crystal & space group & case & theory & remark & result & expt. \\
\hline
YSeI & #59 & - & sX-LDA & - & cell volume per atom 33.9 Å³/atom & - \\
CsVS2 & #15 & - & DFT-PBEsol & without LO-TO splitting & highest optical phonon frequency at Γ 469 1/cm & - \\
BaMgSF2 & #99 & - & PET-MAD-S 1.6 (machine-learned potential) & - & cell volume per atom 18.5 Å³/atom & - \\
Ca4NBiTe & #63 & - & hybrid DFT (HSE06) & - & calculated E_g 1.33 eV & - \\
Ba3Bi2O5Se & #123 & - & GW (G0W0@HSE06) & - & calculated direct band gap 1.266 eV & - \\
MgCd2SeTe2 & Imm2 & - & OFR2 & - & cell volume per atom 31.4 Å³/atom & - \\
LaBr2 & R3m & - & HSE06+D3(BJ) & - & cell volume per atom 31.7 Å³/atom & LaBr2 (P63/mmc): volume 33.71 Å³/atom (diffraction) \\
KNa2ZnH5 & #71 & - & PBEsol+D3 & - & cell volume per atom 12.2 Å³/atom & - \\
HfNbC2 & #166 & +1% biaxial strain in the (11-20) plane & DFT-PBEsol & - & cell volume per atom 11.7 Å³/atom & - \\
AlCoRhNi & #47 & - & optB88-vdW & - & average DOS within approximately ±0.4 eV of the Fermi level 1.310 states/eV per atom; spin polarization near E_F -33.52 %; maximum site-projected spin moment 1.186 μ_B & - \\
Nb5Cu & #65 & on the lattice of V5Cu & hybrid DFT (HSE06) & - & average DOS within approximately ±0.2 eV of the Fermi level 0.589 states/eV per atom & - \\
Ba3InO & #221 & - & DFT-PBEsol & - & VRH Poisson's ratio 0.292; longitudinal acoustic velocity (polycrystalline average) 3.246 km s⁻¹; polycrystalline shear wave velocity 1.758 km s⁻¹; θ_D from the mean sound velocity 184.4 K & - \\